Computed values

TmCuW<sub>2</sub>O<sub>8</sub> (space group P2/c) / r²SCAN (remark: without LO-TO splitting) / highest phonon wavenumber at q = 0 (without LO–TO splitting): 884 cm⁻¹
CrPSe3S (space group C2/m) / r²SCAN+rVV10 (remark: without LO-TO splitting) / highest phonon wavenumber at q = 0 (without LO–TO splitting): 501 cm⁻¹
Ba<sub>2</sub>HoSbO<sub>6</sub> (space group Fm-3m) / r²SCAN (remark: without LO-TO splitting) / highest phonon wavenumber at q = 0 (without LO–TO splitting): 764 cm⁻¹
YAg<sub>3</sub>F<sub>6</sub> (space group R-3c) / r²SCAN (remark: has imaginary modes; without LO-TO splitting) / highest phonon wavenumber at q = 0 (without LO–TO splitting): 490 cm⁻¹
NaCl-type indium(II) selenide / r²SCAN (remark: has imaginary modes; without LO-TO splitting) / highest phonon wavenumber at q = 0 (without LO–TO splitting): 91 cm⁻¹ [measured: InSe (gamma (layered), R3m): highest zone-centre phonon 227 cm⁻¹ (Raman)]
CaSn<sub>2</sub>O<sub>5</sub> (space group Cmcm) / r²SCAN (remark: without LO-TO splitting) / highest phonon wavenumber at q = 0 (without LO–TO splitting): 736 cm⁻¹
SrAgGe2O6 (space group C2/c) / r²SCAN (remark: has imaginary modes; without LO-TO splitting) / highest phonon wavenumber at q = 0 (without LO–TO splitting): 863 cm⁻¹
SrAgInF<sub>6</sub> (space group P4<sub>2</sub>nm) / r²SCAN (remark: has imaginary modes; without LO-TO splitting) / highest phonon wavenumber at q = 0 (without LO–TO splitting): 515 cm⁻¹
PrCd3P3 (space group P63/mmc) / r²SCAN (remark: without LO-TO splitting) / highest phonon wavenumber at q = 0 (without LO–TO splitting): 311 cm⁻¹
Hf6Al6N (space group Fd-3m) / r²SCAN (remark: without LO-TO splitting) / highest phonon wavenumber at q = 0 (without LO–TO splitting): 447 cm⁻¹
Ba<sub>4</sub>CaSe<sub>5</sub> (space group R-3m) / r²SCAN+rVV10 (remark: without LO-TO splitting) / highest phonon wavenumber at q = 0 (without LO–TO splitting): 218 cm⁻¹
PbMn(SO<sub>4</sub>)<sub>2</sub> (space group P4<sub>3</sub>2<sub>1</sub>2) / r²SCAN+U (remark: without LO-TO splitting) / highest phonon wavenumber at q = 0 (without LO–TO splitting): 1187 cm⁻¹